First-principles data

Calculations on CaMgS2 (P4/mmm) (+3.6% biaxial strain in the (001) plane) with LDA yield a volume of 20.6 Å³ per atom.

Calculations on Gd3GaO (Pm-3m, no. 221) with LDA+U (remark: not the ground state) yield a density of states within about 0.4 eV of the Fermi level of 0.523 states/eV per atom, a spin polarisation near the Fermi level of 20.71 % and a largest spin moment on one atom of 6.971 μB.

With HSE06, we obtain for CsBe4P3 (P4/mmm, no. 123) (at 4 GPa) a change in volume of -6.197 %.

When V2O5 (Pmmn) is measured, a = 11.493, b = 3.562, c = 4.369 Å (powder X-ray diffraction, on the paper's own axes). Calculations on α-V2O5 (Pmmn) with r²SCAN (remark: doubtful: two programs disagree under PBEsol) yield a lattice constant c of 4.374 Å.

Calculations on In2Al2AsP3 (P3m1, no. 156) with PET-OMAD-S (machine-learned potential) yield a lowest optical phonon at the zone centre (negative if imaginary) of 39.67 cm⁻¹.

With rSCAN, we obtain for Ba2NCl (R-3m, no. 166) a calculated smallest direct gap of 1.241 eV.

With r²SCAN, we obtain for Ta2CrIr (P4/mmm) (remark: without LO-TO splitting) a highest zone-center phonon frequency of 283 cm⁻¹.

Calculations on Ga5PSb4 (R3m, no. 160) with PET-OMat-S (machine-learned potential) (remark: without LO-TO splitting) yield a highest zone-center phonon frequency of 325 cm⁻¹.

Calculations on ZrWS4 (P2/m, no. 10) with optB88-vdW yield a lowest optical phonon at the zone centre (negative if imaginary) of 88.10 cm⁻¹.

Calculations on NbCuZn2 (P4/mmm, no. 123) with GGA-PBEsol yield a resistivity at 300 K of 9.2 μΩ cm.

With GGA-PBEsol, we obtain for ScV3Ru4 (P4/mmm, no. 123) a volume of 13.7 Å³ per atom.

With Stillinger-Weber (force field), we obtain for Cd3ZnTe4 (I-42m, no. 121) a volume of 32.5 Å³ per atom.

With rev-vdW-DF2, we obtain for SrPdBr6 (R-3m, no. 166) a formation energy of -1.16 eV per atom.

Calculations on FeZn (Pm-3m, no. 221) with HSE06 yield a formation energy of 0.10 eV per atom.

With r²SCAN, we obtain for V6WMo (P4/mmm) a resistivity from phonons at 300 K (in the basal plane) of 16.95 μΩ cm, a resistivity from phonons at 300 K (along c) of 17.11 μΩ cm, an electron-phonon coupling constant λ of 0.958 and an electrons' mean free path at 300 K of 2.949 nm.

With LDA, we obtain for Y2AuCu (P4/mmm, no. 123) a density of states within about 0.2 eV of the Fermi level of 0.594 states/eV per atom and a mean Fermi velocity of 5.394 10⁵ m/s.

Calculations on Pt2Pd3 (I4/mmm, no. 139) (+1% biaxial strain in the (110) plane) with GGA-PBEsol yield a density of states within about 0.2 eV of the Fermi level of 1.915 states/eV per atom, an energy relative to the unstrained cell of 1.729 meV/atom and a mean in-plane stress, positive in tension of 1.813 GPa.

Calculations on LaZnAs (P63/mmc) with optB88-vdW yield a density of states within about 0.2 eV of the Fermi level of 0.344 states/eV per atom.

With r²SCAN+rVV10, we obtain for TaSn3S5Se3 (Pm, no. 6) (on the lattice of VSn3S5Se3) a lowest optical phonon at the zone centre (negative if imaginary) of 36.70 cm⁻¹.

Calculations on Pb4GeTe5 (I4/mmm, no. 139) (on the lattice of Pb4SnTe5) with HSE06 yield a calculated band gap of 1.22 eV.

With PET-OMat-S (machine-learned potential), we obtain for In2Al3As3Sb2 (Imm2, no. 44) a formation energy of -0.25 eV per atom.

With HSE06, we obtain for SrP4 (P2_1/c, no. 14) a calculated band gap of 0.91 eV.

With AM05, we obtain for BaMn2Sb2O (P4/mmm, no. 123) a calculated band gap of 0.00 eV.

With WC, we obtain for CoV (Pm-3m, no. 221) a net magnetic moment of 0.93 μB per atom.

Calculations on Zr3C2N (I4/mmm, no. 139) with optB88-vdW yield a density of states within about 0.2 eV of the Fermi level of 0.231 states/eV per atom.

Calculations on BaSr3H4N4 (Imm2, no. 44) with TASK yield a mean electron effective mass of 0.40 electron masses.

Calculations on Ba2Mn2Ni2SbAs3 (C2, no. 5) with GGA-PBEsol yield a net magnetic moment of 0.59 μB per atom.

With HSE06, we obtain for TiVGe (I4/mmm, no. 139) a calculated band gap of 0.00 eV.

With GGA-PBEsol, we obtain for CaTaN2 (R-3m) a bulk modulus of 214 GPa.

With SevenNet-l3i5 (machine-learned potential), we obtain for BiAlF6 (R-3) a formation energy of -3.03 eV per atom.

Calculations on In3Al4P4As3 (R3m) (at 4 GPa) with r²SCAN+D4 yield a volume of 22.4 Å³ per atom.

Calculations on ZrSnSe3Te (P3m1, no. 156) (on the lattice of ZrTiSe3Te) with rVV10 (remark: without LO-TO splitting) yield a highest zone-center phonon frequency of 252 cm⁻¹.